| compound | symmetry | functional | average volume per atom [Å^3/atom] | experiment |
|---|---|---|---|---|
| B$_2$CoLuMn | I-4m2 | PBE | 11.2 | - |
| Pb$_3$Rh$_3$Sn$_4$ | Im-3m | r2SCAN | 22.1 | - |
| BeF$_6$Ge$_2$ | C2 | r²SCAN+rVV10 | 14.3 | - |
| B2 CaCd | Pm-3m | r2SCAN | 27.8 | - |
| GaInS$_2$ | I4/mcm | rev-vdW-DF2 | 23.2 | - |
| Ir$_3$Te$_8$ | R-3 | r²SCAN+rVV10 | 24.5 | - |
| LaHgI5 | C2/m | HSE06+D3 | 36.2 | - |
| NiAs-type AsTi | - | rev-vdW-DF2 | 17.5 | - |
| scheelite-type AsLaO$_4$ | - | r2SCAN | 13.3 | - |
| Li$_2$MgSb | Fm-3m | r2SCAN | 19.3 | - |
| HNb$_2$SnV | Ama2 | r2SCAN | 14.5 | - |
| Ag$_2$ISr$_2$ | R-3m | r²SCAN+rVV10 | 32.9 | - |
| CrO$_4$Sb | I4$_1$md | r²SCAN+U | 10.8 | - |
| BNaO$_7$P$_2$ | P2/c | r²SCAN+rVV10 | 13.5 | - |
| BiCaLi | Pnma | HSE06 | 26.0 | - |
| LiP$_2$SbSe$_6$ | P2$_1$ | r²SCAN+rVV10 | 24.9 | - |
| zinc-blende OZn | - | r2SCAN | 11.8 | OZn (P63mc): volume 11.80 Å³/atom (diffraction) |
| Au$_4$Hf | I4/m | r2SCAN | 17.8 | - |
| SrNiPF | P4/nmm | r2SCAN | 16.6 | - |
| CsO$_5$SeV | P2$_1$ | r2SCAN | 18.6 | - |
| KRhTe2 | P-3m1 | r²SCAN+rVV10 | 27.7 | - |
| Hf$_2$NZnZr | Cmcm | r²SCAN+rVV10 | 16.4 | - |
| BrITh | P6$_3$/mmc | rev-vdW-DF2 | 32.9 | - |
| CeGePd | Pnma | r2SCAN | 21.0 | - |
| AuCl$_4$LiZn | P2 | r²SCAN+rVV10 | 23.9 | - |
| C$_2$IrTi$_3$ | P6$_3$/mmc | r2SCAN | 11.9 | - |
| BrCrSe | Pmmn | r²SCAN+rVV10 | 23.6 | - |
| CNScZr | R3m | r2SCAN | 12.4 | - |
| Br$_2$Cl$_4$Sn | C222 | PBE | 46.3 | - |
| GeMnNi$_2$O$_6$ | R3 | r²SCAN+U | 9.6 | - |
| BrInTe | P2$_1$/c | r²SCAN+rVV10 | 34.7 | volume 34.31 Å³/atom (diffraction) |
| Al$_2$Se$_4$Sr | I422 | r2SCAN | 27.0 | - |